According to DFT-HSE06, Ga3CuAs2Te2 (space group P-4m2) has a theoretical largest eigenvalue gap in the neighborhood of the Fermi level of 0.884 eV and a theoretical gap between the highest occupied and lowest unoccupied levels of 0.884 eV.
At the DFT-HSE06 level, a V_N^{×} center (site 4 of 4) in Al2B5N7 (space group Cm) (periodic cell with 42 atoms) shows a theoretical largest eigenvalue gap in the neighborhood of the Fermi level of 2.779 eV and a theoretical gap between the highest occupied and lowest unoccupied levels of 0.000 eV.
At the r2SCAN+SOC level, Te substituting for P (site 2 of 2) in Ga4NP3 (space group Pmm2) (1 in 12) shows a theoretical largest eigenvalue gap in the neighborhood of the Fermi level of 0.285 eV and a theoretical gap between the highest occupied and lowest unoccupied levels of 0.000 eV.
According to BLYP, NbLaBa2O6 (space group C2/m) has a theoretical largest eigenvalue gap in the neighborhood of the Fermi level of 3.123 eV and a theoretical gap between the highest occupied and lowest unoccupied levels of 3.123 eV.
According to DFT-HSE06, ordered Ga0.25Al0.75P0.5As0.5 (space group R3m) has a theoretical largest eigenvalue gap in the neighborhood of the Fermi level of 2.097 eV and a theoretical gap between the highest occupied and lowest unoccupied levels of 2.097 eV.
At the DFT-HSE06 level, HgCd5SbSe5 (space group R3) (pair in the far arrangement) shows a theoretical largest eigenvalue gap in the neighborhood of the Fermi level of 0.709 eV and a theoretical gap between the highest occupied and lowest unoccupied levels of 0.000 eV.
At the rev-vdW-DF2 level, ordered CsMg0.5Cd0.5P (space group P-4m2) shows a theoretical largest eigenvalue gap in the neighborhood of the Fermi level of 0.789 eV and a theoretical gap between the highest occupied and lowest unoccupied levels of 0.789 eV.
At the DFT-HSE06 level, a Pd_Ni center in NiTiBaP2 (space group I-4m2) (site fraction 1/5) (remark: doubtful: the k-points may have missed a band edge, or a crossing of bands) shows a theoretical largest eigenvalue gap in the neighborhood of the Fermi level of 0.461 eV and a theoretical gap between the highest occupied and lowest unoccupied levels of 0.461 eV.
At the DFT-HSE06 level, a Hf_Mg center in magnesium acetylide (space group P42/mnm) (site fraction 1/16) shows a theoretical largest eigenvalue gap in the neighborhood of the Fermi level of 2.682 eV and a theoretical gap between the highest occupied and lowest unoccupied levels of 0.798 eV.
When undoped CuInTe2 (chalcopyrite, I-42d) is measured, the band gap is 0.95 eV (298 K). At the DFT-HSE06 level, a Bi_Te center in chalcopyrite copper indium telluride (site fraction 1/16) (remark: doubtful: the moment doesn't fit the electron count, so bands are partly filled on this k-mesh) shows a theoretical largest eigenvalue gap in the neighborhood of the Fermi level of 0.407 eV, a theoretical gap between the highest occupied and lowest unoccupied levels of 0.000 eV, a cell spin magnetic moment of 0.750 μB and a maximum local spin moment of 0.146 μB.
In experiments on undoped CuGeO3 (Pmma), the optical gap is 3.5 eV (roughly, at an unstated temperature, from the absorption edge). At the HSE06+D3(BJ) level, a Sb_Ge center in orthorhombic copper germanate (with 12.5% antimony) (remark: not the ground state) shows a theoretical largest eigenvalue gap in the neighborhood of the Fermi level of 1.153 eV, a theoretical gap between the highest occupied and lowest unoccupied levels of 1.120 eV, a cell spin magnetic moment of 7 μB and a maximum local spin moment of 0.776 μB.
According to r2SCAN+D4, ordered In0.5Ga0.25Al0.25As (space group P-4m2) has a theoretical largest eigenvalue gap in the neighborhood of the Fermi level of 0.795 eV and a theoretical gap between the highest occupied and lowest unoccupied levels of 0.795 eV.